GdAs (Fm-3m)
functional: r2SCAN
cell parameter a: 5.887 Å
measured: a = 5.854 Å (diffraction)

C15 YFe2 (Fd-3m)
functional: vdW-DF3-opt2
magnetization M: 0.96 μB per atom
measured: saturation moment per atom = 0.9667 μB (4.2 K, saturation magnetization)

orthorhombic GaKSe$_4$Sn (I222, no. 23), geometry optimized at the r²SCAN+rVV10 level
functional: r2SCAN0
theoretical direct band gap: 3.54 eV
measured: GaKSe4Sn (γ, cubic, Pa-3): band gap = 2.1 eV

rock-salt barium oxide (Fm$\bar{3}$m, no. 225)
functional: HSE06
formation energy from the elements: -2.56 eV atom⁻¹
measured: formation enthalpy = -558.1 kJ/mol, or -2.892 eV/atom (cubic, 293 K)